Longitudinal speed of sound: theory against experiment

CaZn2Sb2 (P-3m1). In the lab it is 3.9 km/s (on a polycrystal) and 3.903 km/s (polycrystal). Calculations give 3.76 km/s with r2SCAN+rVV10.

rock-salt BaO (Fm-3m). In the lab it is 4.523 km/s (rock salt, 298 K, adiabatic, Hill average of single-crystal constants, ultrasonic pulse) and 4.528 km/s (rock salt, 296 K, adiabatic, Hill average of single-crystal constants, ultrasonic pulse). Calculations give 4.568 km/s with HSE06 hybrid DFT, 4.335 km/s with MACE-MPA-0 (machine-learned potential), 4.571 km/s with DFT (PBEsol), 4.453 km/s with DFT (PBE) and 4.585 km/s with r2SCAN meta-GGA.

hcp Cd (P63/mmc). Measurements give 2.78 km/s (bulk (plate) velocity) and 2800 m/s, or 2.8 km/s (typical value). Calculations give 3.06 km/s with DFT (PBEsol), 3.34 km/s with DFT-LDA, 3.17 km/s with AM05, 3.05 km/s with r2SCAN meta-GGA and 3.03 km/s with PBE+D3.

Pb5Ge3O11 (P3). Experiment gives 3.01 km/s. Calculations give 3.06 km/s with r2SCAN meta-GGA.

ceria (CeO2). In the lab it is 6.357 km/s (cubic fluorite, ceramic, ultrasonic time of flight in Paris-Edinburgh press). Calculations give 6.599 km/s with DFT-LDA, 6.621 km/s with HSE06 hybrid DFT, 6.451 km/s with r2SCAN meta-GGA, 6.426 km/s with DFT (PBEsol) and 6.111 km/s with DFT (PBE).

cubic NaClO3. In the lab it is 4.209 km/s (cubic, 298 K, Hill average of single-crystal constants, resonance) and 4.29 km/s (298 K). Calculations give 4.51 km/s with r2SCAN meta-GGA.

wulfenite (PbMoO4) (I41/a). Measurements give 3630 m/s, or 3.63 km/s. Calculations give 3.99 km/s with DFT (PBEsol), 3.84 km/s with PET-OMat-S (machine-learned potential), 4.03 km/s with r2SCAN meta-GGA and 3.859 km/s with PET-OMAD-S (machine-learned potential).

orthorhombic CaTiO3 (Pnma). Experiment gives 8.84 km/s (orthorhombic, polycrystal). Calculations give 9.252 km/s with HSE06 hybrid DFT, 8.911 km/s with rigid-ion Morse (force field), 9.18 km/s with r2SCAN meta-GGA, 8.98 km/s with DFT (PBEsol) and 8.95 km/s with MACE-MPA-0+D3(BJ) (machine-learned potential).

CaMoO4 (I41/a). In the lab it is 5.634 km/s (293 K, Hill average from single-crystal elastic constants) and 5.601 km/s (tetragonal, single crystal, 298 K, Hill average of single-crystal constants, adiabatic, ultrasonic pulse). Calculations give 5.66 km/s with DFT-LDA and 5.465 km/s with PET-OMat-S+D3(BJ) (machine-learned potential).

zinc-blende CdTe. Measurements give 3.4 km/s (zincblende, 300 K), 3.35 km/s (zincblende) and 3.08 km/s. Calculations give 3.246 km/s with r2SCAN meta-GGA, 3.239 km/s with LAK, 3.118 km/s with DFT (PBE), 3.216 km/s with DFT (PBEsol) and 3.319 km/s with DFT-LDA.

fcc Ca. Experiment gives 4180 m/s, or 4.18 km/s (fcc (A1), 348 K). Calculations give 4.242 km/s with DFT (PBE), 4.087 km/s with DFT-LDA, 4.192 km/s with DFT (PBEsol), 4.4 km/s with r2SCAN meta-GGA and 4.186 km/s with PET-OMAD-S (machine-learned potential).

hcp Dy (P63/mmc). In the lab it is 2960 m/s, or 2.96 km/s (hcp, 293 K) and 3000 m/s, or 3 km/s (hcp). Calculations give 2.93 km/s with DFT-LDA, 3 km/s with rVV10, 2.93 km/s with DFT (PBEsol), 2.97 km/s with vdW-DF2 and 2.96 km/s with DFT (PBE).